Calculated properties

Formula; Space group; Case; Method; Remark; Result; expt.
FeCoNi; I4mm, tetragonal; -; DFT (LDA); -; "DOS near EF (about ±0.2 eV) 1.204 states/eV per atom; mean Fermi speed 2.565 10⁵ m/s; spin polarisation in the vicinity of the Fermi level -60.18 %; max. atomic spin moment ms 2.354 μ_B"; -
TaNbRu2; P4/mmm; -3% biaxial strain in the (100) plane; DFT-PBE; -; DOS near EF (about ±0.2 eV) 1.040 states/eV per atom; -
Sc (scandium); R-3m, rhombohedral; +2% equibiaxial strain in (0001); DFT-PBEsol; -; "DOS near EF (about ±0.2 eV) 1.867 states/eV per atom; mean Fermi speed 2.153 10⁵ m/s; strain-induced change in total energy 6.730 meV/atom; average in-plane stress (σxx + σyy)/2 (tensile > 0) 2.209 GPa"; -
L12 NbRh3; -; -; vdW-DF-cx; -; "DOS near EF (about ±0.2 eV) 0.571 states/eV per atom; mean Fermi speed 5.276 10⁵ m/s; Voigt–Reuss–Hill shear modulus 163.6 GPa; Young's modulus (Voigt–Reuss–Hill average) 411.2 GPa; second-order elastic constant C11 439.5 GPa; second-order elastic constant C12 202.6 GPa"; -
CoMnP; P-62m; -; DFT-PBE; -; "DOS near EF (about ±0.2 eV) 0.521 states/eV per atom; spin polarisation in the vicinity of the Fermi level -34.52 %; max. atomic spin moment ms 2.732 μ_B"; -
RuB4 (ruthenium tetraboride); Pnnm, orthorhombic; at a pressure of 2 GPa; DFT-r2SCAN; -; DOS near EF (about ±0.2 eV) 0.220 states/eV per atom; -
NiAl (nickel monoaluminide); Pmmn, orthorhombic; -; RPBE; -; "DOS near EF (about ±0.2 eV) 0.636 states/eV per atom; mean Fermi speed 4.418 10⁵ m/s"; -
MgCu2-type SrAl2; Fd-3m; -; optB88-vdW; doubtful; DOS near EF (about ±0.2 eV) 0.524 states/eV per atom; -
In4NAs3; Cmmm, orthorhombic; -; DFT-r2SCAN; -; DOS near EF (about ±0.2 eV) 0.390 states/eV per atom; -
Pt2CoNi2Al5; C2/m, monoclinic; -0.8% strain applied along the [010] axis; DFT-PBEsol; -; "DOS near EF (about ±0.2 eV) 0.424 states/eV per atom; strain-induced change in total energy 0.435 meV/atom; uniaxial tensile stress (negative in compression) -1.123 GPa"; -
GeSn2; P-3m1; at 1.5 GPa; PW91; -; DOS near EF (about ±0.2 eV) 0.089 states/eV per atom; -
L11 CoPt; -; -; vdW-DF-C09; -; "DOS near EF (about ±0.2 eV) 1.053 states/eV per atom; mean Fermi speed 3.959 10⁵ m/s; spin polarisation in the vicinity of the Fermi level -64.65 %; max. atomic spin moment ms 1.823 μ_B; total energy with respect to the P4/mmm structure 59.01 meV/atom"; CoPt (P4/mmm): ordered moment 1.7 μB (for Co, on a powder)